- Ga$_{3}$Al$_{3}$AsSb$_{5}$ (P1, no. 1), neutral Al-site vacancy (site 3 of 3), 24-atom supercell, referenced to the pure elements: PET-OMat-S (machine-learned potential) defect formation energy 2.12 eV
- InGaSe$_{2}$ (P-3m1, no. 164), ultrathin sheet, N = 2 layers: PBE+D3(BJ) cleavage energy E$_{cl}$ 0.29 J m⁻²
- Ti$_{2}$Ga (P6$_{3}$/mmc, no. 194): PET-MAD-S 1.6 (machine-learned potential) ΔE$_{f}$ -0.47 eV per atom; vs measured: formation enthalpy = -117 kJ/mol (powder, 298 K, direct synthesis calorimetry)
- Ag$_{3}$Cd (P6$_{3}$/mmc, no. 194), (0001) surface plane, film thickness 9.6 Å: RPBE (remark: doubtful: it includes the strain energy of another functional's geometry) surface energy σ 0.46 J m⁻²
- WMoSi$_{4}$ (P4/mmm, no. 123): DFT-r2SCAN volume per atom 13.4 Å³ per atom
- Hf$_{2}$Sn$_{2}$Te$_{3}$SSe$_{4}$ (P1, no. 1): PBE0 (remark: doubtful: it includes the strain energy of another functional's geometry) mixing energy relative to HfSnS$_{2}$Se$_{2}$ and HfSnTe$_{2}$Se$_{2}$ in the C2 structure 3.360 meV/atom
- In$_{2}$GaAlN$_{4}$ (Pm, no. 6), neutral H interstitial, 32-atom supercell, referenced to the pure elements: DFT-PBE defect formation energy 1.43 eV
- Ru$_{3}$Ir (Imm2, no. 44): DFT-PBEsol DOS near E$_{F}$ (about ±0.2 eV) 0.786 states/eV per atom, ⟨v$_{F}$⟩ 6.071 10⁵ m/s
- indium bismuthide, (100)-oriented slab, thickness ≈ 10 Å, Sb substituted for the outermost Bi: DFT (LDA) DOS near E$_{F}$ (about ±0.2 eV) 0.346 states/eV per atom
- Cs2O6BrCl (Cm), (010) surface, 6.4 Å film: HSE06@PBE VBM depth below vacuum 7.45 eV
- ZrGa$_{3}$ (I4/mmm, no. 139), (100) surface plane, film thickness 7.8 Å: DFT-PBE work function 4.18 eV
- strontium iodide (Pnma, no. 62), (100) surface plane, film thickness 12.6 Å: PBE+D4 VBM depth below vacuum 6.34 eV
- Nb2AsPO10 (P-4m2): DFT-PBE Voigt–Reuss–Hill shear modulus 46.20 GPa, E$_{VRH}$ 116.1 GPa, frequency of the highest optical mode at Γ in the computed cell 1040 1/cm
- PdSn$_{4}$ (Ccce, no. 68), (001) surface plane, film thickness 13.1 Å: DFT (LDA) (remark: doubtful) DOS near E$_{F}$ (about ±0.2 eV) 0.503 states/eV per atom
- TaNbCP (P-6m2, no. 187): DFT-PBE min. optical phonon freq. at Γ (imag. as negative) 114.2 1/cm
- In2SeS, Sb substituting for Se in a sheet, 11.1% Sb: DFT-PBE net magnetic moment of the simulation cell (spin only) 1 μ_B, maximum site-projected spin moment 0.196 μ_B